First-principles data

Q: What does LDA give for HfW₂S₈ [#164]?
A: The volume is 23.4 Å³ per atom.

Q: What does HSE06 give for Li₂CdSTe [#156] (ε_biax = +4.5% in the (0001) plane)?
A: The volume is 23.6 Å³ per atom.

Q: What does MACE-MPA-0 (machine-learned potential) give for Ti₃Co₃NiPtAl₂ [#8] (-2.4% [010] uniaxial strain)?
A: The volume is 13.2 Å³ per atom.

Task: estimate the PBEsol result for Pb2CrWO6 [Fm-3m].
Answer: volume 12.1 Å³ per atom

Q: What does rVV10 give for FeCoPd6 [P4/mmm] (-0.75% biaxial strain in the (001) plane)?
A: The volume is 14.8 Å³ per atom.

Q: What does MACE-MPA-0 (machine-learned potential) give for RhAgPtAl5 [P3m1]?
A: The volume is 16.2 Å³ per atom.

Q: What does r2SCAN give for MgSn₃PbSe₅ [#8] (+1% [001] uniaxial strain)?
A: The volume is 26.9 Å³ per atom.

Q: What does CHGNet 0.3.0 (machine-learned potential) give for IrCr₂SbO₈ [#65] (+0.75% [001] uniaxial strain)?
A: The volume is 11.1 Å³ per atom.

Q: What does r2SCAN give for LuCu₂O₄ [#88] (-2% [001] uniaxial strain)?
A: The volume is 10.5 Å³ per atom.

Task: estimate the MACE-MPA-0 (machine-learned potential) result for Pd12CoSn3 [P4/mmm].
Answer: volume 16.1 Å³ per atom

Q: What does r2SCAN give for Ag₄HgGe₂S₇ [#9]?
A: The volume is 22.6 Å³ per atom.
In the lab, it shows a volume of 22.32 Å³/atom (diffraction).

Q: What does rVV10 give for C₂H₉N₄O₄As [#9] (at 1.5 GPa)?
A: The volume is 8.6 Å³ per atom.

Q: What does r2SCAN give for Sr2Fe3O5 [Cmmm] (spins ferromagnetic)?
A: The volume is 13.7 Å³ per atom.

Task: estimate the PET-OMat-S+D3(BJ) (machine-learned potential) result for monoclinic CaGe₂O₅ (ε_biax = -1.2% in the (100) plane).
Answer: volume 11.4 Å³ per atom
In experiments on unstrained CaGe2O5 (P1), the volume is 11.28 Å³/atom (diffraction).

Task: estimate the WC result for K4NaLiB2P4 [Cm].
Answer: volume 25.3 Å³ per atom

Task: estimate the r2SCAN result for YRu₃Si₂ [#191] (ε_biax = -1% in the (10-10) plane).
Answer: volume 15.8 Å³ per atom

Task: estimate the PBEsol result for Sr2Mn4GaSi3 [Amm2].
Answer: volume 17.5 Å³ per atom

Q: What does HSE06 give for Li₁₀SiP₂Se₁₂ [#105] (-1% [100] uniaxial strain)?
A: The volume is 22.4 Å³ per atom.

Task: estimate the r2SCAN result for Co₄Pt₅In [#123].
Answer: volume 14.2 Å³ per atom

Q: What does MACE-MPA-0 (machine-learned potential) give for TiIrCuIn [F-43m]?
A: The volume is 15.8 Å³ per atom.

Task: estimate the PBEsol result for ScCoC [#131] ((100)-layered antiferromagnetic order).
Answer: volume 12.6 Å³ per atom

Task: estimate the PET-OMat-S+D3(BJ) (machine-learned potential) result for Ga2ClBr5 [Pm].
Answer: volume 32.8 Å³ per atom

Task: estimate the PET-OMat-S (machine-learned potential) result for Ni3Pt5Si4 [C2].
Answer: volume 14.6 Å³ per atom

Task: estimate the PBEsol result for ZrSiC₂ [#156] (ε_biax = -0.75% in the (0001) plane).
Answer: volume 13.0 Å³ per atom

Q: What does PBEsol give for LaAuGa₆ [#123] (ε_biax = -3% in the (001) plane)?
A: The volume is 19.0 Å³ per atom.

Q: What does PBEsol give for anticotunnite Mg₂Ge?
A: The volume is 19.9 Å³ per atom.

Task: estimate the r2SCAN result for Nb₃W₄Mo [#139] (at 2.5 GPa).
Answer: volume 16.4 Å³ per atom

Task: estimate the PBEsol result for KNa₂Au₃AsP [#8] (R3m-ordered).
Answer: volume 23.0 Å³ per atom

Task: estimate the r2SCAN result for ordered Si₀.₅Sn₀.₅ [#91].
Answer: volume 27.0 Å³ per atom

Q: What does PBEsol give for FeBi₂O₆ [#58] (at 10 GPa)?
A: The volume is 12.7 Å³ per atom.

Task: estimate the rev-vdW-DF2 result for PdGa2F8 [C2/m] (at 2 GPa).
Answer: volume 11.6 Å³ per atom

Task: estimate the PBEsol result for HgMg₄Se₂Te₃ [#160].
Answer: volume 30.7 Å³ per atom